AlN₂Sc (Pca2₁) / PBE0 / computed smallest direct gap: 3.771 eV
C₁₅H₂₆O₃S (P1), at 0.5 GPa / GW (G₀W₀@HSE06) / computed smallest direct gap: 7.534 eV
C₁₈H₁₀F₆ (P1̄), at 4 GPa / DD-PBE0 / computed smallest direct gap: 2.075 eV
K2Rb2TeSe (Imma) / r2SCANh / computed smallest direct gap: 2.955 eV
B₂O₇SiZn₂ (P4̄2₁m) / DD-r2SCANH / computed smallest direct gap: 7.063 eV
Se₃Te₂ (Cc) / rev-vdW-DF2 / computed smallest direct gap: 0.853 eV; vs measured: Te0.4Se0.6 (alloy, P3121): band gap = 1.25 eV (film, transmittance and reflectance)
InLiO₆Pb₂ (P3̄1m) / HSEsol / computed smallest direct gap: 0.959 eV
Ca₄HfO₈Pt (P2/m), -4.5% biaxial strain in the (010) plane / v2-sregTM / computed smallest direct gap: 1.247 eV